Simulation summary

KInO2 [R-3m] by PBEsol (remark: without LO-TO splitting) → highest zone-center phonon 467 cm-1
YNaSeTe [I2_12_12_1, orthorhombic], +1.6% biaxial strain in the (001) plane, other dimensions held by PBEsol (remark: doubtful: it relaxed to a cell whose proportions differ from the given one's by over 8%; without LO-TO splitting) → highest zone-center phonon 222 cm-1
Nb2W2Ge3Si5 [P4mm, tetragonal] by PBEsol (remark: without LO-TO splitting) → highest zone-center phonon 363 cm-1
AlGaPtRu [F-43m, cubic] by HSE06 (remark: without LO-TO splitting) → highest zone-center phonon 296 cm-1
CoCa3C4 [C2/m, monoclinic], +1% biaxial strain in the (100) plane, other dimensions held by PET-OMat-S (machine-learned potential) (remark: doubtful: it relaxed to a cell whose proportions differ from the given one's by over 8%; without LO-TO splitting) → highest zone-center phonon 1629 cm-1
ZnN6 [P2_1/c, monoclinic] by r2SCAN+D3(BJ) (remark: without LO-TO splitting) → highest zone-center phonon 2283 cm-1
GaInW2O8 [Imm2, orthorhombic], at 3 GPa by r2SCAN (remark: without LO-TO splitting) → highest zone-center phonon 787 cm-1
tetradymite Bi2Te2S, +1.12% shear strain between [1-100] and [0001] by LDA (remark: without LO-TO splitting) → highest zone-center phonon 196 cm-1
BePbZn2S4 [I-42m] by B3LYP+SOC (remark: without LO-TO splitting) → highest zone-center phonon 460 cm-1
Na2Li2TiO4 [C2/m], on the lattice of Na2Li2HfO4 by PBEsol (remark: without LO-TO splitting) → highest zone-center phonon 602 cm-1
GaZn2Ti3 [P4/mmm, tetragonal], +0.75% biaxial strain in the (001) plane by HISS (remark: without LO-TO splitting) → highest zone-center phonon 255 cm-1
VF5 [Cc, monoclinic], at 1 GPa by MACE-MPA-0+D3(BJ) (machine-learned potential) (remark: doubtful: it relaxed to a cell whose proportions differ from the given one's by over 8%; without LO-TO splitting) → highest zone-center phonon 788 cm-1
SnB2TiO6 [R-3, rhombohedral] by HSE06 (remark: without LO-TO splitting) → highest zone-center phonon 1244 cm-1
zinc blende SrO [F-43m, cubic] by PET-OMat-S+D3(BJ) (machine-learned potential) (remark: without LO-TO splitting) → highest zone-center phonon 326 cm-1 [measured: SrO (Fm-3m): highest zone-centre phonon 224.2 cm⁻¹ (TO mode)]
InGaO3 [Cmc21], +0.75% uniaxial strain along [100] by rVV10 (remark: without LO-TO splitting) → highest zone-center phonon 664 cm-1
SiC [I2_12_12_1, orthorhombic] by r2SCAN (remark: without LO-TO splitting) → highest zone-center phonon 834 cm-1 [measured: SiC (3C (zinc blende), F-43m): highest zone-centre phonon 797.5 cm⁻¹ (292 K, FTIR reflectance)]
Li2SnGeSe2S2 [Fmm2] by PBEsol (remark: without LO-TO splitting) → highest zone-center phonon 378 cm-1
MoGeP [P4/nmm] by PET-MAD-S 1.6 (machine-learned potential) (remark: without LO-TO splitting) → highest zone-center phonon 332 cm-1
AgCuAl6 [Fm-3m] by PET-OMAD-S (machine-learned potential) (remark: without LO-TO splitting) → highest zone-center phonon 359 cm-1
LaCsO2 [R-3m, rhombohedral] by PET-MAD-S 1.6 (machine-learned potential) (remark: without LO-TO splitting) → highest zone-center phonon 457 cm-1
TiCs2Br4Cl2 [I4/mmm, tetragonal] by PET-OMat-S (machine-learned potential) (remark: without LO-TO splitting) → highest zone-center phonon 324 cm-1
In2Al3As3Bi2 [Imm2, orthorhombic], on the lattice of In2Al3As3Sb2 by r2SCAN (remark: without LO-TO splitting) → highest zone-center phonon 352 cm-1
A15 V3Au [Pm-3n] by MACE-MPA-0 (machine-learned potential) (remark: without LO-TO splitting) → highest zone-center phonon 206 cm-1
RhCr [Pmma, orthorhombic] by PBEsol (remark: without LO-TO splitting) → highest zone-center phonon 264 cm-1
MgHgZn3S5 [R3m] by PBEsol (remark: without LO-TO splitting) → highest zone-center phonon 386 cm-1
AgCsS [P-6m2, hexagonal] by MACE-MPA-0 (machine-learned potential) (remark: without LO-TO splitting) → highest zone-center phonon 151 cm-1
Y2GeBr2 [R-3m, rhombohedral] by LDA (remark: without LO-TO splitting) → highest zone-center phonon 235 cm-1
MoCr7 [I4/mmm], +2% biaxial strain in the (001) plane by HSE06 (remark: without LO-TO splitting) → highest zone-center phonon 363 cm-1
Zn2HgMg2S5 [R3m, rhombohedral] by PBEsol (remark: without LO-TO splitting) → highest zone-center phonon 388 cm-1
SrYZn2Ga2 [P-3m1] by PBEsol (remark: without LO-TO splitting) → highest zone-center phonon 211 cm-1
VAgF6 [C2/m, monoclinic], +2% uniaxial strain along [010] by PBEsol (remark: without LO-TO splitting) → highest zone-center phonon 620 cm-1
Sn4HgS5 [R-3m, rhombohedral] by LDA (remark: without LO-TO splitting) → highest zone-center phonon 227 cm-1